We ran PBEsol on orthorhombic indium monoiodide (No. 63) (4 GPa) and found that its polycrystalline transverse sound velocity is 1.598 km s⁻¹ and its Debye temperature derived from elastic moduli is 170.7 K. As measured, SrSe (Fm-3m) has a bulk modulus of 45 GPa (powder, high-pressure X-ray diffraction). We ran PET-OMAD-S (machine-learned potential) on B1 strontium monoselenide and found that its bulk modulus B is 40 GPa. When cubic ZrLi (No. 221) is calculated with PBE, the mean atomic volume is 19.0 A^3/atom. We ran r2SCAN on tetragonal niobium monophosphide (No. 109) and found that its mean atomic volume is 15.9 A^3/atom. We ran LDA on hexagonal NaNbS$_2$ (No. 194) (cell parameters taken from NaNbSe$_2$) and found that its calculated E$_g$ is 0.31 eV. We ran PBEsol on B2AsSb (P-4m2) (+2.4% biaxial strain in the (001) plane) and found that its calculated minimum vertical band gap is 0.575 eV. When PdNiSn2 (P-3m1) is calculated with r2SCAN, the lowest Γ-point phonon frequency excluding acoustic modes (imaginary reported as negative) is 131.7 cm^-1. When C49-titanium disilicide is calculated with LAK, the density of states N(E) averaged over approximately E$_F$ ± 0.2 eV is 0.236 states/eV per atom. When trigonal TiSiC$_2$ (No. 156) is calculated with PBEsol, the bulk modulus B is 180 GPa. When fluorite-type niobium dihydride (No. 225) is calculated with PBEsol, the bulk resistivity at room temperature is 11.4 μΩ·cm. When tetragonal ZrAl (No. 123) is calculated with PET-OMAD-S (machine-learned potential), the Hill-averaged shear modulus G$_H$ is 53.00 GPa, the Hill Young's modulus E$_H$ is 136.1 GPa, the maximum phonon frequency at Γ (simulation cell) is 298.6 cm^-1, the ν$_H$ is 0.284, the longitudinal sound velocity v$_l$ (polycrystalline) is 5.793 km s⁻¹ and the polycrystalline transverse sound velocity is 3.184 km s⁻¹. Experimentally, LiH (Fm-3m) has a highest zone-centre phonon of 592.4 cm⁻¹. When rock-salt lithium hydride is calculated with PBE (remark: without LO-TO splitting), the ω$_{max}$(Γ) is 586 cm^-1.